First-principles data

DFT-PBEsol gives triclinic ZrSnGeSiO8 (P-1) a volume of 10.4 Å³ per atom.

In the lab, CdTe (F-43m) shows a volume of 34.01 Å³/atom (diffraction). PBE+D3 predicts that cadmium telluride has a volume of 34.4 Å³ per atom.

MACE-MPA-0 (machine-learned potential) gives tetragonal Ni2Cu3 (I4/mmm) a volume of 11.5 Å³ per atom.

Measurements on Li2Se (Fm-3m) find a volume of 18.05 Å³/atom (diffraction). SCAN gives antifluorite lithium selenide a volume of 18.0 Å³ per atom.

In experiments on Li7Sn2 (Cmmm), the volume is 17.84 Å³/atom (diffraction). DFT-r2SCAN gives orthorhombic Li7Sn2 (Cmmm) a volume of 17.7 Å³ per atom.

DFT (LDA) gives orthorhombic VIrO4 (Cmmm) a volume of 10.0 Å³ per atom.

DFT-PBE gives W2Mo (Fmmm) a volume of 16.0 Å³ per atom.

PBE+D3(BJ) predicts that monoclinic SnGeSe2S2 (C2) has a volume of 26.6 Å³ per atom.

rev-vdW-DF2 gives Sn2SSe (P21/m) a volume of 26.1 Å³ per atom.

DFT-r2SCAN predicts that CuPt-ordered GaInAs2 (R3m) has a volume of 25.6 Å³ per atom.

DFT-r2SCAN gives Nb6B3C (Amm2) a volume of 12.5 Å³ per atom.

PET-OMAD-S (machine-learned potential) predicts that In8As3PSb4 (P3m1) has a volume of 31.0 Å³ per atom.

Experiment gives Zr3GeO8 (I-42m) a volume of 10.91 Å³/atom (diffraction). rigid-ion Morse (force field) gives tetragonal Zr3GeO8 (I-42m) a volume of 11.1 Å³ per atom.

PET-OMAD-S+D3(BJ) (machine-learned potential) gives orthorhombic Al2AsSb (Pmn21) a volume of 25.0 Å³ per atom.

PET-MAD-S 1.6 (machine-learned potential) predicts that BaMg4Y (P-6m2) has a volume of 30.0 Å³ per atom.

PET-MAD-S 1.6 (machine-learned potential) gives triclinic HfTiZr2O8 (P1) a volume of 11.4 Å³ per atom.

PET-OMat-S (machine-learned potential) gives Sn3PtSe7S (Cm) a volume of 26.7 Å³ per atom.

DFT-PBEsol predicts that monoclinic CdPbO2 (P21/m) has a volume of 18.7 Å³ per atom.

DFT-PBEsol predicts that monoclinic AlGa3PAs2Sb (Cm) has a volume of 23.4 Å³ per atom.

As measured, La (Fm-3m) has a volume of 37.03 Å³/atom (diffraction). DFT-r2SCAN predicts that hexagonal close-packed lanthanum has a volume of 38.0 Å³ per atom.

PBE+D3(BJ) gives trigonal In4TeSeS2 (P3m1) a volume of 29.1 Å³ per atom.

PET-OMat-S (machine-learned potential) gives orthorhombic TaNbAsP (Imm2) a volume of 16.9 Å³ per atom.

MACE-MPA-0+D3(BJ) (machine-learned potential) predicts that tetragonal K5Ca2P3 (I4/mmm) has a volume of 29.1 Å³ per atom.

DFT-PBE predicts that monoclinic Au4Pb2P3Sb (Cm) has a volume of 24.1 Å³ per atom.

Measurements on NaVO3 (Cc) find a volume of 13.74 Å³/atom (diffraction). PET-MAD-S 1.6 (machine-learned potential) gives α-sodium metavanadate a volume of 13.8 Å³ per atom.

DFT-PBE predicts that orthorhombic Ta2WMo3 (Amm2) has a volume of 16.6 Å³ per atom.

DFT-r2SCAN predicts that Cd2SeS (Pmn21) has a volume of 27.1 Å³ per atom.

DFT-PBEsol gives Pb2MoWO8 (I-4) a volume of 14.6 Å³ per atom.

DFT (LDA) gives FeB-type titanium monosilicide (Pnma) a volume of 14.1 Å³ per atom.

EAM (force field) predicts that tetragonal CoNi2Cu2 (I4/mmm) has a volume of 11.3 Å³ per atom.

DFT-PBE predicts that ScInGa2O6 (R3) has a volume of 11.2 Å³ per atom.

r²SCAN+D3(BJ) gives GaAlP2 (I-42d) a volume of 20.2 Å³ per atom.